Simulation summary

With PBE+D3, we obtain for akimotoite (MgSiO3) (R-3) a formation energy of -2.80 eV atom⁻¹. As measured, it has a formation enthalpy of -1486.6 kJ/mol (ilmenite, 298 K). With rev-vdW-DF2, we obtain for InAlP2 (I-42d) a formation energy of -0.44 eV atom⁻¹. With HSEsol, we obtain for orthorhombic calcium tantalum oxynitride (CaTaO₂N) (No. 26) a formation energy of -2.58 eV atom⁻¹. Calculations on CaZn2 (Imma) with revTPSS yield a formation energy of -0.23 eV atom⁻¹. As measured, it has a formation enthalpy of -22.5 kcal/mol, or -0.325 eV/atom (298 K). Calculations on tetragonal lanthanum tetraboride (LaB₄) (No. 127) with MS2 yield a formation energy of -0.58 eV atom⁻¹. With MS2, we obtain for SrGeO3 (Pm-3m) a formation energy of -2.31 eV atom⁻¹. With HSEsol, we obtain for LiBH4 (Pnma) a formation energy of -0.37 eV atom⁻¹. Experiment gives LiBH4 (Pnma) a formation enthalpy of -184 kJ/mol (298 K). Calculations on monoclinic cerium(III) phosphate with r²SCAN+D3 yield a formation energy of -3.27 eV atom⁻¹. Experimentally, it has a formation enthalpy of -1964 kJ/mol (powder, 298 K, oxide melt solution calorimetry).